DFT results

SevenNet-l3i5+D3(BJ) (machine-learned potential) gives RbNa2LaI6 (R3, No. 146) a G_VRH of 3.39 GPa, a VRH-averaged elastic modulus E of 9.39 GPa, a c11 of 19.17 GPa, a c12 of 13.34 GPa, a c13 of 10.51 GPa and a c33 of 16.18 GPa. PET-OMat-S (machine-learned potential) predicts that Sr2PCl (R-3m, No. 166) has a G_VRH of 17.56 GPa, a VRH-averaged elastic modulus E of 43.96 GPa, a c11 of 64.01 GPa, a c12 of 18.19 GPa, a c13 of 16.43 GPa and a c33 of 41.59 GPa. DFT (PBEsol) gives rutile SnO2 a G_VRH of 87.75 GPa, a VRH-averaged elastic modulus E of 228.2 GPa, a c11 of 228.7 GPa, a c12 of 161.3 GPa and a c13 of 142.8 GPa. Experimentally, it has a shear modulus of 101.8 GPa (single crystal, average of measured elastic constants), a Young's modulus of 230 GPa (typical, dense ceramic), a C11 of 261.7 GPa (cassiterite (rutile structure), 298 K), a C12 of 177.2 GPa (cassiterite (rutile structure), 298 K) and a C13 of 155.5 GPa (cassiterite (rutile structure), 298 K). PET-MAD-S 1.6 (machine-learned potential) gives TaV5W2 (I4/mmm) a G_VRH of 50.82 GPa, a VRH-averaged elastic modulus E of 139.1 GPa, a c11 of 261.3 GPa, a c12 of 133.7 GPa, a c13 of 134.2 GPa and a c33 of 262.1 GPa. DFT (PBEsol) gives CuMg2As2O8 (P-1, No. 2) a G_VRH of 37.86 GPa, a VRH-averaged elastic modulus E of 96.78 GPa, a largest on-site spin moment of 0.624 Bohr magnetons, a Poisson's ratio νH in the Hill approximation of 0.278, a longitudinal wave speed cL in a polycrystal of 5.457 km/s and a transverse acoustic velocity vT in polycrystalline form of 3.025 km/s. PET-OMAD-S (machine-learned potential) predicts that GaPTe2Se2 (P1, No. 1) (remark: doubtful: it relaxed to a cell whose proportions differ from the given one's by over 8%) has a G_VRH of 13.64 GPa, a VRH-averaged elastic modulus E of 33.44 GPa, a Poisson's ratio νH in the Hill approximation of 0.226, a longitudinal wave speed cL in a polycrystal of 2.740 km/s, a transverse acoustic velocity vT in polycrystalline form of 1.631 km/s and a θD from elastic constants of 177.6 K. PET-OMat-S (machine-learned potential) predicts that LiAgHgSiSe3Te (P1, No. 1) has a G_VRH of 14.37 GPa, a VRH-averaged elastic modulus E of 37.81 GPa, an ω_max(Γ) of the simulation cell of 391.6 cm-1, a mixing enthalpy with respect to Cm Ag2HgSiSe3Te and Cm Li2HgSiSe3Te of -1.299 meV/atom, a Poisson's ratio νH in the Hill approximation of 0.316 and a longitudinal wave speed cL in a polycrystal of 3.136 km/s. DFT (PBEsol) predicts that Na2LaInTe4 (P2/m) has a G_VRH of 14.57 GPa, a VRH-averaged elastic modulus E of 37.49 GPa, a Poisson's ratio νH in the Hill approximation of 0.287, a longitudinal wave speed cL in a polycrystal of 3.036 km/s, a transverse acoustic velocity vT in polycrystalline form of 1.659 km/s and a θD from elastic constants of 173.9 K. DFT (PBEsol) gives TeSe3O (P1, No. 1) a G_VRH of 12.73 GPa, a VRH-averaged elastic modulus E of 30.29 GPa, a Poisson's ratio νH in the Hill approximation of 0.189, a longitudinal wave speed cL in a polycrystal of 2.514 km/s and a transverse acoustic velocity vT in polycrystalline form of 1.557 km/s. SevenNet-l3i5 (machine-learned potential) gives Al2TeSe (C2) a G_VRH of 32.54 GPa, a VRH-averaged elastic modulus E of 81.29 GPa, an ω_max(Γ) of the simulation cell of 274.0 cm-1, a mixing enthalpy with respect to Fm-3m AlTe and Fm-3m AlSe of 6.661 meV/atom, a Poisson's ratio νH in the Hill approximation of 0.249 and a longitudinal wave speed cL in a polycrystal of 4.492 km/s. PET-OMAD-S (machine-learned potential) gives Ti4IrPt3Ge4 (P-43m, No. 215) a G_VRH of 49.63 GPa, a VRH-averaged elastic modulus E of 134.3 GPa, an ω_max(Γ) of the simulation cell of 281.4 cm-1, a mixing enthalpy with respect to F-43m TiPtGe and F-43m TiIrGe of -20.46 meV/atom, a Poisson's ratio νH in the Hill approximation of 0.353 and a longitudinal wave speed cL in a polycrystal of 4.649 km/s. DFT (r2SCAN) predicts that inverse perovskite Sr3NSb has a G_VRH of 41.43 GPa, a VRH-averaged elastic modulus E of 97.48 GPa, a c11 of 109.2 GPa, a c12 of 20.69 GPa, a c44 of 39.65 GPa and a Poisson's ratio νH in the Hill approximation of 0.176. DFT (PBEsol) predicts that TlIn4Cl2Br3 (C2/m, No. 12) has a G_VRH of 5.98 GPa, a VRH-averaged elastic modulus E of 16.42 GPa, an ω_max(Γ) of the simulation cell of 125.7 cm-1, a Poisson's ratio νH in the Hill approximation of 0.372, a longitudinal wave speed cL in a polycrystal of 2.449 km/s and a transverse acoustic velocity vT in polycrystalline form of 1.104 km/s. PET-OMat-S (machine-learned potential) gives CaCuAsN (P4/nmm, No. 129) a G_VRH of 35.75 GPa, a VRH-averaged elastic modulus E of 94.10 GPa, a c11 of 123.5 GPa, a c12 of 55.25 GPa, a c13 of 59.33 GPa and a c33 of 186.7 GPa. DFT (PBEsol) gives Sn6STe5 (P-3m1, No. 164) a G_VRH of 30.42 GPa, a VRH-averaged elastic modulus E of 75.60 GPa, a c11 of 88.35 GPa, a c12 of 23.11 GPa, a c13 of 37.15 GPa and a c33 of 69.32 GPa. SevenNet-l3i5 (machine-learned potential) gives Ti3WCN3 (P4/mmm, No. 123) a G_VRH of 114.0 GPa, a VRH-averaged elastic modulus E of 302.9 GPa, a c11 of 529.9 GPa, a c12 of 165.8 GPa, a c13 of 163.7 GPa and a c33 of 599.7 GPa.